Computed values

| crystal | space group | system | functional | remark | ΔE$_{f}$ [eV atom⁻¹] | experiment |
|---|---|---|---|---|---|---|
| TlCuS$_{2}$ | P$\bar{4}$m2 | - | GGA-PBEsol | - | -0.25 | TlCuS2 (I-42d): formation enthalpy -98.61 kJ/mol (298 K, EMF with liquid electrolyte) |
| KBiNb2O6 | I-42m | - | GGA-PBEsol | - | -2.24 | - |
| Cu$_{3}$AgRh$_{2}$ | P4/mmm | - | r²SCAN | - | 0.11 | - |
| LaIrGe2 | Cmcm | - | r²SCAN+SOC | doubtful: it includes the strain energy of another functional's geometry | -0.89 | - |
| Ba6Au3Sb2As | C2/c | - | GGA-PBEsol | - | -0.94 | - |
| Sn$_{3}$TeS$_{3}$Se$_{2}$ | P3m1 | - | rev-vdW-DF2 | - | -0.35 | - |
| Mn6S3SeTe2 | Cm | - | PET-OMat-S (machine-learned potential) | - | -0.32 | - |
| TiMo2TaSi4 | Pmm2 | - | AM05 | doubtful: it includes the strain energy of another functional's geometry | -0.42 | - |
| CoRh$_{7}$ | I4/mmm | - | DFT-LDA | - | 0.03 | - |
| As4 H4 In4 K1 Rb3 | R3m | - | GGA-PBEsol | - | -0.32 | - |
| Mg$_{3}$HgS$_{3}$Te | P3m1 | - | MACE-MPA-0 (machine-learned potential) | - | -0.94 | - |
| InSb (indium(III) antimonide) | P4$_{2}$/mnm | - | HSE | - | -0.16 | InSb (zincblende, F-43m): formation enthalpy -30.5 kJ/mol, or -0.158 eV/atom (300 K) |
| TaTe2 | R-3m | - | r²SCAN+D3(BJ) | - | -0.38 | - |
| C$_{16}$H$_{22}$Br$_{6}$F$_{2}$P$_{2}$Sn | P$\bar{1}$ | - | HSE06+D3(BJ) | doubtful: it includes the strain energy of another functional's geometry | -0.32 | - |
| NbRu2Al3 | P4/mmm | - | GGA-PBEsol | - | -0.53 | - |
| Ga$_{4}$SeS$_{3}$ | C2/m | C2/m order with 50% unlike pairs | MACE-MPA-0+D3(BJ) (machine-learned potential) | - | -0.69 | - |